{"compound": "monoclinic ordered Ta₀.₅Nb₀.₅", "space_group": "P2₁/m", "method": "PBEsol", "remark": "without LO-TO splitting", "highest Γ-point phonon frequency [cm-1]": 200}
{"compound": "tetragonal ordered Sc₀.₅In₀.₅N", "space_group": "P4/mmm", "method": "PBEsol", "remark": "without LO-TO splitting", "highest Γ-point phonon frequency [cm-1]": 508}
{"compound": "SnSi2Ge3", "space_group": "P3m1", "method": "PET-OMat-S (machine-learned potential)", "remark": "without LO-TO splitting", "highest Γ-point phonon frequency [cm-1]": 377}
{"compound": "rhombohedral NbSi₃C₄", "space_group": "R3m", "method": "PET-MAD-S 1.6 (machine-learned potential)", "remark": "without LO-TO splitting", "highest Γ-point phonon frequency [cm-1]": 854}
{"compound": "trigonal CoAgAl", "space_group": "P3m1", "method": "EAM (force field)", "remark": "without LO-TO splitting", "highest Γ-point phonon frequency [cm-1]": 277}
{"compound": "PbCdTe2", "space_group": "R-3m", "method": "r2SCAN+rVV10", "remark": "without LO-TO splitting", "highest Γ-point phonon frequency [cm-1]": 117}
{"compound": "Bi2BrI5", "space_group": "Cm", "method": "PBE+D3(BJ)", "remark": "without LO-TO splitting", "highest Γ-point phonon frequency [cm-1]": 143}
{"compound": "rhombohedral PbSnSSe", "space_group": "R3m", "method": "PBEsol", "remark": "without LO-TO splitting", "highest Γ-point phonon frequency [cm-1]": 185}
{"compound": "monoclinic Ti₆GaAl₅", "space_group": "C2/m", "method": "PET-MAD-S 1.6 (machine-learned potential)", "remark": "without LO-TO splitting", "highest Γ-point phonon frequency [cm-1]": 342}
{"compound": "tetragonal Zn₃STe₂", "space_group": "I4̄m2", "method": "PBE", "remark": "without LO-TO splitting", "highest Γ-point phonon frequency [cm-1]": 256}
{"compound": "GaNbS2Se2", "space_group": "Pm", "method": "optB88-vdW", "remark": "without LO-TO splitting", "highest Γ-point phonon frequency [cm-1]": 358}
{"compound": "rhombohedral ordered In₀.₆Al₀.₄P", "space_group": "R3m", "method": "PET-MAD-S 1.6 (machine-learned potential)", "remark": "without LO-TO splitting", "highest Γ-point phonon frequency [cm-1]": 447}
{"compound": "monoclinic AlBNAs", "space_group": "Cm", "method": "PET-MAD-S 1.6 (machine-learned potential)", "remark": "without LO-TO splitting", "highest Γ-point phonon frequency [cm-1]": 1165}
{"compound": "trigonal GeSi₄C", "space_group": "P3m1", "method": "PBEsol", "remark": "without LO-TO splitting", "highest Γ-point phonon frequency [cm-1]": 728}
{"compound": "monoclinic Ta₆C₅Si", "space_group": "C2/m", "method": "PBE", "remark": "without LO-TO splitting", "highest Γ-point phonon frequency [cm-1]": 623}
{"compound": "Mg4GaBi", "space_group": "R-3m", "method": "PET-MAD-S 1.6 (machine-learned potential)", "remark": "without LO-TO splitting", "highest Γ-point phonon frequency [cm-1]": 254}
{"compound": "monoclinic Hf₂ZrS₂Se₄", "space_group": "Cm", "method": "MACE-MPA-0+D3(BJ) (machine-learned potential)", "remark": "without LO-TO splitting", "highest Γ-point phonon frequency [cm-1]": 299}
{"compound": "Hf2ZrS6", "space_group": "C2/m", "method": "MACE-MPA-0+D3(BJ) (machine-learned potential)", "remark": "without LO-TO splitting", "highest Γ-point phonon frequency [cm-1]": 333}
{"compound": "CuGaSeTe", "space_group": "Cc", "method": "MACE-MPA-0 (machine-learned potential)", "remark": "without LO-TO splitting", "highest Γ-point phonon frequency [cm-1]": 211}
{"compound": "orthorhombic Hg₂ZnTe₃", "space_group": "Imm2", "method": "PBE", "remark": "without LO-TO splitting", "highest Γ-point phonon frequency [cm-1]": 163}
{"compound": "ZrWC2", "space_group": "P-6m2", "method": "PET-OMAD-S (machine-learned potential)", "remark": "without LO-TO splitting", "highest Γ-point phonon frequency [cm-1]": 703}
{"compound": "AuAlGa", "space_group": "F-43m", "method": "PET-MAD-S 1.6 (machine-learned potential)", "remark": "without LO-TO splitting", "highest Γ-point phonon frequency [cm-1]": 215}
{"compound": "monoclinic Au₃CuSn₄", "space_group": "C2/m", "method": "PET-OMAD-S (machine-learned potential)", "remark": "without LO-TO splitting", "highest Γ-point phonon frequency [cm-1]": 204}
{"compound": "trigonal ordered Cd₀.₅Hg₀.₅S₀.₅Te₀.₅", "space_group": "P3m1", "method": "PBEsol", "remark": "without LO-TO splitting", "highest Γ-point phonon frequency [cm-1]": 257}
{"compound": "rhombohedral GeBi₂Te₄", "space_group": "R3m", "method": "rVV10", "remark": "without LO-TO splitting", "highest Γ-point phonon frequency [cm-1]": 160, "experimental value": "GeBi2Te4 (R-3m): highest zone-centre phonon 159.8 cm⁻¹ (single crystal, 4 K, Raman scattering)"}
{"compound": "rhombohedral TlSbPBr", "space_group": "R3m", "method": "PET-OMat-S (machine-learned potential)", "remark": "without LO-TO splitting", "highest Γ-point phonon frequency [cm-1]": 289}
{"compound": "PdNiSi2", "space_group": "Pmn21", "method": "PBEsol", "remark": "without LO-TO splitting", "highest Γ-point phonon frequency [cm-1]": 436}
{"compound": "orthorhombic ordered MoAs₀.₅P₀.₅", "space_group": "Pmn2₁", "method": "SevenNet-0 (machine-learned potential)", "remark": "without LO-TO splitting", "highest Γ-point phonon frequency [cm-1]": 345}
{"compound": "orthorhombic VWN₂", "space_group": "Imm2", "method": "PBEsol", "remark": "without LO-TO splitting", "highest Γ-point phonon frequency [cm-1]": 653}
{"compound": "orthorhombic HfNb₂CN₂", "space_group": "Imm2", "method": "PET-OMat-S (machine-learned potential)", "remark": "without LO-TO splitting", "highest Γ-point phonon frequency [cm-1]": 638}
{"compound": "orthorhombic CrTaO₄", "space_group": "Cmmm", "method": "PBE", "remark": "without LO-TO splitting", "highest Γ-point phonon frequency [cm-1]": 767}
{"compound": "orthorhombic ordered Mg₀.₂Cd₀.₈S₀.₂Se₀.₈", "space_group": "Imm2", "method": "PBEsol", "remark": "without LO-TO splitting", "highest Γ-point phonon frequency [cm-1]": 328}